compound & symmetry & system & theory & volume per atom [Å³/atom] & expt. \\
\hline
GeO$_2$ & I4$_1$/amd, #141 & - & rigid-ion Morse (force field) & 10 & GeO2 (P42/mnm): volume = 9.20 Å³/atom (diffraction) \\
AlBNP & P3m1, #156 & - & GGA-PBEsol & 11 & - \\
Co$_6$WTi & P-6m2, #187 & - & GGA-PBE & 11 & - \\
AlScN$_2$ & P3m1, #156 & - & AM05 & 12 & - \\
HfZr$_2$C & P6$_3$/mmc, #194 & - & GGA-PBEsol & 18 & - \\
Ga$_2$NP & P-4m2, #115 & - & PET-OMAD-S (machine-learned potential) & 15 & - \\
InHf$_2$C MAX phase & P6$_3$/mmc, #194 & - & GGA-PBEsol & 17 & - \\
TiN & - & under an applied pressure of 3 GPa & PW91 & 9 & TiN (Fm-3m) at ambient pressure: volume = 9.49 Å³/atom (diffraction) \\
Ga$_4$P$_3$As & R3m, #160 & - & GGA-PBEsol & 21 & - \\
tetragonal SiS$_2$ & I-42d, #122 & - & GGA-PBEsol & 22 & volume = 21.34 Å³/atom (diffraction) \\
InP & - & ε_[001] = -3%, uniaxial & rev-vdW-DF2 & 26 & unstrained InP (F-43m): volume = 25.03 Å³/atom (diffraction) \\
B2 CsCl & - & under an applied pressure of 4.5 GPa & PET-OMAD-S (machine-learned potential) & 29 & CsCl (Pm-3m) at ambient pressure: volume = 35.04 Å³/atom (diffraction) \\